When ordered NiGe0.5Si0.5(0 1 0) surface (space group Pmc21) (17.2 Å thick film) is calculated with GGA-PBE, the work function φ is 4.35 eV.
We ran r2SCAN+D3(BJ) on a 2D slab of BiClTe (space group P63mc) (4 ML) (remark: doubtful) and found that its work function φ is 7.10 eV. Experimentally, BiClTe (P63mc) has a work function of 4.5 eV ((001) face, 300 K, secondary photoelectron cutoff).
When C40 CrSi2(0001) surface (space group P6222) (4.2 Å thick film) is calculated with GGA-PBE (remark: doubtful), the work function φ is 4.36 eV. When CrSi2 (C40, P6222) is measured, the work function is 3.9 eV.
We ran GGA-PBEsol on Co2NiSi6(1 0 0) surface (space group I4/mmm) (3.8 Å thick film) and found that its work function φ is 4.81 eV.